## Mg3 Ni1 O4 in Cmmm, #65
r2SCAN+rVV10 results
directionally averaged hole effective mass (harmonic mean): 2.381 m0
largest on-site spin moment: 1.674 μB

## Br6 Cs1 V1 in F-43m, #216, with the lattice vectors of CsVCl6
TPSS results
calculated smallest direct gap: 0.333 eV

## Na1 O4 U1 in R-3m, #166, ε_biax = +1.2% in the (0001) plane
PBEsol results
frequency of the lowest Γ-point optical mode (negative values denote imaginary frequencies): 115.4 cm^-1

## AgIrCu2Al2 in Fmm2
PET-OMat-S (machine-learned potential) results
formation energy per atom: -0.03 eV per atom

## Cs2NaYbCl6 in Fm-3m
SevenNet-0 (machine-learned potential) results
formation energy per atom: -1.95 eV per atom

## Br4 In2 Sn1 in C2/m, #12
HSE06 results
calculated smallest direct gap: 2.412 eV

## N1 Y5 in R-3m, #166, -0.75% uniaxial strain parallel to [1-100]
r2SCAN results
average volume per atom: 26.8 Å³ per atom

## Bi2 Te3 in P-3m1, #164, ε_biax = +1% in the (0001) plane
r2SCAN+D3(BJ) results
average volume per atom: 36.1 Å³ per atom
experiment: unstrained Bi2 Te3 (R-3m): volume 33.87 Å³/atom (diffraction)

## ordered NbS0.5Se1.5 in P3m1, #156
r2SCAN+rVV10 results
mean density of states in a window of roughly ±0.2 eV centred on E_F: 0.926 states/eV per atom

## WCo2Al in Fm-3m
PBEsol results
remark: without LO-TO splitting
highest Γ-point phonon frequency: 332 cm^-1

## TiW2Al6 in C222, at 9 GPa
PBEsol results
mean density of states in a window of roughly ±0.2 eV centred on E_F: 0.774 states/eV per atom

## KHCl2 in I4/mcm
RPA@r2SCAN results
formation energy per atom: -1.39 eV per atom

## Heusler TiCu2Al
r2SCAN results
mean density of states in a window of roughly ±0.2 eV centred on E_F: 0.385 states/eV per atom
⟨v_F⟩: 5.496 10⁵ m/s

## Ag1 Cu5 Ni2 in C2/m, #12, ε_biax = +2% in the (010) plane
r2SCAN results
remark: doubtful
strain-induced change in total energy: 7.796 meV/atom
mean in-plane normal stress in the tension-positive convention: 5.202 GPa

## Ba1 O9 Sb7 in P4/mmm, #123
HSE06 results
mean density of states in a window of roughly ±0.4 eV centred on E_F: 0.118 states/eV per atom

## Co2 Cr1 Ge1 in P4/mmm, #123, at a pressure of 4 GPa
MS-B86bl results
net magnetic moment μ: 1.00 μ_B/atom

## Ce1 Mg1 Ni1 in P-62m, #189
r2SCAN results
average volume per atom: 20.2 Å³ per atom

## As3 Ga1 In4 Sb2 in Imm2, #44, +2.25% (010) biaxial strain, out-of-plane dimension fixed
PBEsol results
mean density of states in a window of roughly ±0.2 eV centred on E_F: 0.560 states/eV per atom
strain-induced change in total energy: 10.68 meV/atom
mean in-plane normal stress in the tension-positive convention: 3.201 GPa

## Er1 Zn5 in P6/mmm, #191
SevenNet-l3i5 (machine-learned potential) results
average volume per atom: 17.0 Å³ per atom
experiment: volume 17.54 Å³/atom (diffraction)

## Mg1 Pb1 S1 Se1 in R3m, #160, -1.2% uniaxial strain parallel to [0001]
PBEsol results
strain-induced change in total energy: 0.787 meV/atom
stress along the uniaxial loading direction (positive for tension): -0.866 GPa

## Ag2GeS3 in Cmc21
PBEsol results
average volume per atom: 21.6 Å³ per atom
experiment: volume 22.06 Å³/atom (diffraction)

## Ag2 Al5 Cu3 in Cm, #8, ε_biax = -2.4% in the (100) plane
PET-OMAD-S (machine-learned potential) results
strain-induced change in total energy: 9.666 meV/atom
mean in-plane normal stress in the tension-positive convention: -4.248 GPa

## B2 Fe3 In2 in Cmmm, #65, ISPIN = 1
r2SCAN results
calculated band gap E_g: 0.00 eV

## MnAlB in Cmmm
r2SCAN+rVV10 results
average volume per atom: 10.8 Å³ per atom

## Fe1 Mn2 Si1 in P4/mmm, #123
MACE-MPA-0 (machine-learned potential) results
bulk modulus K: 135 GPa

## Br6 Mg1 Sb1 Tl1 in P312, #149
PBEsol results
directionally averaged hole effective mass (harmonic mean): 1.679 m0

## Co2 Fe9 Mn1 in P4/mmm, #123
PET-OMat-S (machine-learned potential) results
isotropic shear modulus μ (Hill approximation): 77.39 GPa
VRH-averaged elastic modulus E: 135.3 GPa
elastic constant C11: 65.70 GPa
elastic constant C12: 10.47 GPa
elastic constant C13: 24.75 GPa
elastic constant C33: 78.73 GPa

## C5 Fe1 S5 in C2/c, #15
CAM-B3LYP results
calculated smallest direct gap: 5.760 eV

## Al1 N7 Sc6 in I4/mmm, #139, at a pressure of 6 GPa
r2SCAN results
relative volume change: -2.613 %

## Ag2 Cd1 O4 Pb1 in P2/m, #10
r2SCAN results
⟨d_NN⟩ (Ag site, 6-fold coordination): 2.580 angstrom

## S1 Se1 Te2 Zn4 in Ama2, #40
HSE06 results
calculated band gap E_g: 1.93 eV

## AlSiO3 in P-31m, +0.5% biaxial strain in the (0001) plane
r2SCAN-L results
average volume per atom: 10.8 Å³ per atom